Relaxed structures from a DFT study of K on Bi's site in Bi2Te3 (R-3m)

They can include metastable forms and reference structures, such as a clean host or a free molecule. Learned potentials proposed many of the starting structures, and made any amorphous part.

A periodic cell (Bi19KTe30, charge -1, net moment 1 μB), relaxed in DD-RSH-CAM:
50
Lattice="-10.9873 3.8061 0 -2.1975 6.3435 -10.4599 -2.1975 -8.8809 -10.4599" pbc="T T T"
Bi -13.171 0.008 -18.886
Bi -8.809 0.024 -18.866
Te -11.037 -1.346 -17.168
Te -13.232 2.487 -17.181
Te -6.629 -1.304 -17.139
Te -8.996 2.345 -17.076
Te -13.179 -2.498 -14.273
Te -8.778 -2.495 -14.297
Te -4.374 -2.5 -14.27
Te -6.554 1.297 -14.314
Te -11.051 1.283 -14.233
Te -13.094 5.08 -14.198
Te -8.76 5.108 -14.242
Bi -10.991 -3.786 -12.562
Bi -8.796 0.029 -12.573
Bi -6.574 -3.71 -12.492
Bi -13.176 0.009 -12.488
Bi -4.372 0.008 -12.528
Bi -6.582 3.808 -12.525
Bi -13.207 7.623 -12.525
Bi -10.999 3.781 -12.448
Te -6.649 -1.275 -10.592
Te -8.792 -5.06 -10.492
Te -4.451 -5.114 -10.515
Te -10.994 -1.272 -10.498
Te -4.385 2.511 -10.454
Te -13.122 2.582 -10.499
Te -10.989 6.338 -10.472
Te -6.609 6.299 -10.502
Te -8.727 2.469 -10.432
Bi -4.392 5.111 -8.456
Bi -2.196 -6.288 -8.387
Bi -8.756 -2.615 -8.399
Bi -11.006 1.179 -8.356
Bi -8.832 5.042 -8.442
K -4.406 -2.433 -8.322
Bi -6.561 1.318 -8.276
Bi -2.202 1.287 -8.318
Te -6.632 3.806 -6.659
Te -2.198 3.834 -6.685
Te -2.034 -3.982 -6.556
Te -8.764 -0.083 -6.649
Te -10.999 3.722 -6.646
Te -4.375 0.361 -6.306
Te -4.381 2.532 -3.903
Te -2.181 -1.252 -3.833
Te -8.792 2.56 -3.828
Bi -6.61 1.241 -2.104
Bi -2.191 1.299 -2.065
Te -0.019 0 -0.053

A periodic cell (Bi19KTe30, charge -2), relaxed in DD-RSH-CAM:
50
Lattice="-10.9873 3.8061 0 -2.1975 6.3435 -10.4599 -2.1975 -8.8809 -10.4599" pbc="T T T"
Bi -13.195 -0.022 -18.893
Bi -8.818 0.02 -18.842
Te -11.046 -1.353 -17.161
Te -13.222 2.475 -17.183
Te -6.627 -1.294 -17.127
Te -8.979 2.36 -17.074
Te -13.179 -2.485 -14.262
Te -8.775 -2.485 -14.276
Te -6.559 1.311 -14.301
Te -4.373 -2.479 -14.245
Te -11.044 1.293 -14.229
Te -13.11 5.1 -14.207
Bi -10.994 -3.777 -12.541
Bi -6.573 -3.786 -12.503
Bi -13.167 0.024 -12.491
Bi -8.784 0.03 -12.548
Bi -4.381 0.015 -12.503
Bi -10.966 3.821 -12.473
Bi -6.59 3.832 -12.538
Bi -13.202 7.636 -12.537
Te -8.798 -5.053 -10.477
Te -4.44 -5.142 -10.521
Te -10.989 -1.261 -10.488
Te -6.659 -1.202 -10.542
Te -8.755 2.519 -10.462
Te -4.386 2.547 -10.455
Te -13.094 2.617 -10.52
Te -6.611 6.316 -10.496
Te -10.981 6.358 -10.498
Bi -2.184 -6.306 -8.377
Bi -8.744 -2.597 -8.384
K -4.39 -2.536 -8.439
Bi -11 1.187 -8.352
Bi -8.827 5.024 -8.441
Bi -4.405 5.088 -8.427
Bi -6.528 1.24 -8.325
Bi -2.263 1.234 -8.328
Te -11.023 3.727 -6.651
Te -6.631 3.793 -6.675
Te -2.213 3.817 -6.68
Te -2.032 -3.978 -6.571
Te -8.762 -0.072 -6.641
Te -4.389 0.164 -6.497
Te -2.192 -1.244 -3.859
Te -6.534 -1.184 -3.814
Te -8.774 2.591 -3.82
Te -4.376 2.619 -3.825
Bi -6.591 1.284 -2.079
Bi -2.215 1.313 -2.074
Te -0.013 -0.002 -0.044
